Simulation summary

IrF4 in Fdd2, at 7.5 GPa by HSE06 => total magnetic moment per atom 0.20 μB/atom
MgIrRuNiC in Pmmm by PBEsol+DMFT => maximum PM-phase persistent d-shell moment 0.216 Bohr magnetons, largest instantaneous d-shell magnetic moment 1.468 Bohr magnetons, quasiparticle mass enhancement 1/Z 1.336
cesium silver hydride Cs3AgH4 in No. 44 by r²SCAN (remark: doubtful) => hole conductivity effective mass (directional harmonic mean) 1.232 m_e
CuInI4 in C2/m by PET-MAD-S 1.6 (machine-learned potential) (remark: doubtful: it includes the strain energy of another functional's geometry) => ΔEf -0.57 eV atom⁻¹
CrPd2PtNi4 intermetallic in No. 123 by AM05+SOC (remark: not the ground state) => D(E) averaged from about 0.2 eV below to about 0.2 eV above EF 1.520 states/eV per atom, highest spin moment of any atom 2.041 Bohr magnetons, maximum on-site orbital magnetic moment (absolute value) 0.023 Bohr magnetons
scandium ruthenium phosphide ScRu2P2 in No. 139 by PET-MAD-S 1.6 (machine-learned potential) => C44 85.19 GPa, Poisson's ratio νH in the Hill approximation 0.251, polycrystalline longitudinal elastic wave velocity vl 6.480 km/s, aggregate shear-wave velocity VS 3.739 km/s, Debye characteristic temperature from elastic data 505.4 K
Au3Ag4Cu2Sn3 intermetallic in No. 156 by HSE06 => D(E) averaged from about 0.4 eV below to about 0.4 eV above EF 0.254 states/eV per atom
Ag2ClI in P3m1, +1.5% uniaxial strain along [11-20] by r²SCAN => cell volume per atom 31.0 Å³/atom
breathing pyrochlore CuInCr4Se8, FM configuration by HSE12s => total magnetic moment per atom 0.86 μB/atom
LaAlP2O6 in No. 166, at 10 GPa by r2SCAN+D4 => calculated minimum direct band gap 3.582 eV
HfPdNiAl intermetallic in No. 187 by r²SCAN => D(E) averaged from about 0.2 eV below to about 0.2 eV above EF 0.557 states/eV per atom
strontium magnesium telluride Sr2MgTe3 in No. 164 by PBEsol => static dielectric constant 14.4
MgTlAlTe4 in I-4 by mTASK => calculated band-gap energy 1.03 eV
sodium lutetium telluride NaLuTe2 in No. 194 by PBEsol => C13 18.16 GPa, C33 56.89 GPa, C44 9.04 GPa, Poisson's ratio νH in the Hill approximation 0.298, polycrystalline longitudinal elastic wave velocity vl 2.949 km/s, aggregate shear-wave velocity VS 1.581 km/s
MnIr2Sn in Fm-3m by PBEsol => cell volume per atom 15.3 Å³/atom
thallium lithium aluminum hydride Tl2LiAlH6 in No. 225 by HSE06 => theoretical density 6.056 g/cc, average nearest-neighbour interatomic distance 2.021 Å, a-axis lattice constant 7.895 Å, average distance from the Tl site to its 12 nearest neighbors 2.798 Å
Pb2CaNSb in No. 123 by PET-OMat-S (machine-learned potential) => C44 26.66 GPa, Poisson's ratio νH in the Hill approximation 0.319, polycrystalline longitudinal elastic wave velocity vl 3.316 km/s, aggregate shear-wave velocity VS 1.710 km/s, Debye characteristic temperature from elastic data 194.0 K
Co3Cu3Al2 intermetallic in No. 38 by r²SCAN => D(E) averaged from about 0.2 eV below to about 0.2 eV above EF 0.645 states/eV per atom, spin polarization near the Fermi level -53.95 %, highest spin moment of any atom 1.549 Bohr magnetons
zirconium boride Zr2B3 in No. 63, uniaxial [001] strain of +1% by HISS => D(E) averaged from about 0.2 eV below to about 0.2 eV above EF 0.213 states/eV per atom, elastic strain energy 1.869 meV per atom, axial stress under uniaxial loading (tensile positive) 5.320 GPa
molybdenum iridium germanide Mo2IrGe2 in No. 127, fixed Ti2IrGe2 cell by r²SCAN => average nearest-neighbour interatomic distance 2.505 Å, average distance from the Mo site to its 15 nearest neighbors 2.982 Å
Ca4Cu3Zn intermetallic in No. 25 by LDA => D(E) averaged from about 0.2 eV below to about 0.2 eV above EF 0.614 states/eV per atom
Rh3Ni7 in C2/m, +2% biaxial strain in the (100) plane, other dimensions held by PBEsol => average nearest-neighbour interatomic distance 2.512 Å, shortest Rh–neighbor distance in the first coordination shell 2.518 Å, maximum distance from Rh to its first-shell neighbors 2.618 Å
SrAu2 intermetallic in No. 191, fixed BaAu2 cell by r²SCAN => C13 16.78 GPa, C33 41.11 GPa, C44 13.41 GPa, Poisson's ratio νH in the Hill approximation 0.357, polycrystalline longitudinal elastic wave velocity vl 2.369 km/s, aggregate shear-wave velocity VS 1.118 km/s
MgNiSn2O6 in R3, spins ferromagnetic by PBEsol => highest spin moment of any atom 1.570 Bohr magnetons
CsZnCdBO3Cl2 in No. 146 by HSE06 => a-axis lattice constant 5.150 Å, c-axis length 29.74 Å, theoretical density 3.211 g/cc, average nearest-neighbour interatomic distance 1.984 Å, shortest Cl–neighbor distance in the first coordination shell 2.276 Å, maximum distance from Cl to its first-shell neighbors 2.466 Å
mercury magnesium telluride Hg2MgTe3 in No. 139 by PBEsol => C33 78.78 GPa, C44 15.92 GPa, Poisson's ratio νH in the Hill approximation 0.318, polycrystalline longitudinal elastic wave velocity vl 3.174 km/s, aggregate shear-wave velocity VS 1.641 km/s, Debye characteristic temperature from elastic data 182.7 K
CS2 in No. 136, +1.5% equibiaxial strain in (001) by rVV10 (remark: without LO-TO splitting) => highest-frequency Γ mode without LO–TO splitting 1480 cm-1 [measured: unstrained CS2 (Cmce): highest zone-centre phonon 1530 cm⁻¹ (ATR infrared)]
La2ZnIrO6 in P21/c, at 7.5 GPa by PBEsol => D(E) averaged from about 0.4 eV below to about 0.4 eV above EF 0.525 states/eV per atom, spin polarization near the Fermi level -27.77 %, highest spin moment of any atom 0.499 Bohr magnetons [measured: La2ZnIrO6 (monoclinic double perovskite, P21/c) at ambient pressure: ordered moment 0.87 μB (for Ir, 1.8 K, neutron powder diffraction)]
BaLaNiSbO6 in Cm by HSE06 => highest spin moment of any atom 1.742 Bohr magnetons
Hf5Fe in C2/m, +1.5% uniaxial strain along [001] by PBEsol => cell volume per atom 19.4 Å³/atom
Na5Co2S4Br in I4mm by PBEsol => cell volume per atom 20.4 Å³/atom
Ba2ScBiSn2O9 in No. 65 by PBEsol => calculated band-gap energy 2.28 eV